We ran TM on InGaAl2O6 (C2/c) and found that its calculated E_g (direct) is 1.993 eV. We ran HISS on monoclinic Mg₂Cd₂STe₃ (Cm, No. 8) and found that its calculated E_g (direct) is 2.396 eV and its reciprocal of the direction-averaged inverse hole effective mass is 0.388 mₑ. We ran DFT-PBEsol on a (100)-oriented surface of tetragonal Li₂TlAsS₄ (I4̄2m, No. 121) (13.2 Å thick film) and found that its calculated E_g (direct) is 1.394 eV. When a (100)-oriented surface of monoclinic sodium thallium bromide Na₃Tl₂Br₅ (C2/m, No. 12) (12.6 Å thick film) is calculated with HSE03+SOC, the calculated E_g (direct) is 3.693 eV. We ran evGW0@r2SCAN on monoclinic ordered GaSe₀.₅S₀.₅ (P2/m, No. 10) and found that its calculated E_g (direct) is 2.550 eV. We ran HISS on tetragonal ordered Mg₀.₄Zn₀.₆S (I4̄m2, No. 119) and found that its calculated E_g (direct) is 4.195 eV. We ran HSE06+D3 on a sheet of ZrSnS3Se (Pmn21) (3 layers) and found that its calculated E_g (direct) is 1.546 eV. We ran DFT-HSE06 on a (112̄0)-oriented surface of trigonal cesium rhodium selenide CsRhSe₂ (P3̄m1, No. 164) (9.7 Å thick film) and found that its calculated E_g (direct) is 1.131 eV. We ran DFT-PBEsol on a (112̄0)-oriented surface of rhombohedral Ga₄AlP₃As₂ (R3m, No. 160) (5.9 Å thick film) and found that its calculated E_g (direct) is 0.460 eV. When hexagonal CdSe is calculated with DFT-r2SCAN, the calculated E_g (direct) is 1.088 eV. Experimentally, it has a band gap of 1.74 eV (α, 298 K). We ran HISS on an atomically thin sheet of monoclinic thallium gold oxide TlAu₃O₆ (C2/m, No. 12) (2L) and found that its calculated E_g (direct) is 3.987 eV. We ran DFT-HSE06 on a (010)-oriented surface of monoclinic Ag₂HgGeSeTe₃ (Cm, No. 8) (8.9 Å thick film) and found that its calculated E_g (direct) is 1.679 eV. When a (010) thin film of mercury gallium selenide HgGa₂Se₂ (~9 Å thick ({11-20} of the parent hexagonal lattice), outermost Se replaced by Te) is calculated with DFT-HSE06, the calculated E_g (direct) is 1.176 eV. When a (110)-oriented surface of cubic sodium thallium aluminum fluoride NaTl₂AlF₆ (Fm3̄m, No. 225) (8.8 Å thick film) is calculated with DFT-PBEsol, the calculated E_g (direct) is 4.082 eV. We ran HSE06+D3 on an atomically thin sheet of monoclinic WMoSSe₃ (P2/m, No. 10) (layer count 1) and found that its calculated E_g (direct) is 2.076 eV. We ran DFT-HSE06 on monoclinic thallium copper zirconium sulfide Tl₂Cu₂ZrS₄ (C2/m, No. 12) and found that its calculated E_g (direct) is 1.199 eV. We ran HISS on a (100)-oriented surface of monoclinic ordered Sn₀.₂₅Ge₀.₇₅ (C2, No. 5) (H-passivated thin film, t = 4.2 Å) and found that its calculated E_g (direct) is 2.877 eV. When an atomically thin sheet of rhombohedral hafnium zirconium tin sulfide HfZrSnS₆ (R3, No. 146) (layer count 1) is calculated with TASK, the calculated E_g (direct) is 1.988 eV. We ran DFT (LDA) on a (110) thin film of PbSbO₂I (approximately 11 Å thick, indexed in the unit cell of the ordered structure) and found that its calculated E_g (direct) is 2.306 eV. We ran HISS on a (100)-oriented surface of tetragonal Si₃Ge₂Sn (I4̄m2, No. 119) (H-passivated thin film, t = 4.0 Å) and found that its calculated E_g (direct) is 2.372 eV. When a (112̄0)-oriented surface of rhombohedral sodium rhodium selenide NaRhSe₂ (R3̄m, No. 166) (7.6 Å thick film) is calculated with TM, the calculated E_g (direct) is 0.324 eV. When beta-Ge3N4 (P63/m) is calculated with DFT-HSE06, the calculated E_g (direct) is 3.848 eV. We ran DFT-HSE06 on a (010)-oriented surface of monoclinic sodium zirconium selenide Na₂ZrSe₃ (C2/m, No. 12) (6.0 Å thick film) and found that its calculated E_g (direct) is 1.644 eV. We ran HISS on a sheet of Sn3ZnO4 (Amm2) (1 layer) and found that its calculated E_g (direct) is 3.767 eV and its reciprocal of the direction-averaged inverse hole effective mass is 5.303 mₑ. We ran GW (G0W0@r2SCAN) on orthorhombic ordered Ga₀.₅Al₀.₅Sb (Pmn2₁, No. 31) and found that its calculated E_g (direct) is 1.135 eV. We ran DFT-HSE06 on a (010)-oriented surface of monoclinic Ga₂Ge₂O₇ (P2₁/c, No. 14) (4.9 Å thick film) and found that its calculated E_g (direct) is 3.836 eV. When monoclinic strontium calcium indium arsenide Sr₂CaIn₂As₄ (C2/m, No. 12) is calculated with DFT-HSE06, the calculated E_g (direct) is 0.753 eV and the reciprocal of the direction-averaged inverse hole effective mass is 0.469 mₑ. We ran DFT-PBEsol on a (112̄0)-oriented surface of trigonal cesium potassium cadmium phosphide CsKCd₂P₂ (P3̄m1, No. 164) (8.8 Å thick film) and found that its calculated E_g (direct) is 1.040 eV. When a (100)-oriented surface of orthorhombic ordered InP₀.₅As₀.₅ (Pca2₁, No. 29) (7.3 Å thick film) is calculated with GW (G0W0@r2SCAN), the calculated E_g (direct) is 2.372 eV. When cubic sodium calcium cobalt hydride NaCaCoH₆ (F4̄3m, No. 216) is calculated with HSEsol, the calculated E_g (direct) is 4.322 eV. We ran DFT-HSE06 on a (112̄0)-oriented surface of rhombohedral hafnium nitride Hf₃N₄ (R3̄m, No. 166) (5.1 Å thick film) and found that its calculated E_g (direct) is 1.427 eV. As measured, bulk Hf3N4 (I-43d) has a band gap of 2.05 eV (soft X-ray absorption and emission spectroscopy). We ran DFT-HSE06 on a (100)-oriented surface of orthorhombic In₄GaAs₂Sb₃ (Imm2, No. 44) (8.9 Å thick film) and found that its calculated E_g (direct) is 1.198 eV.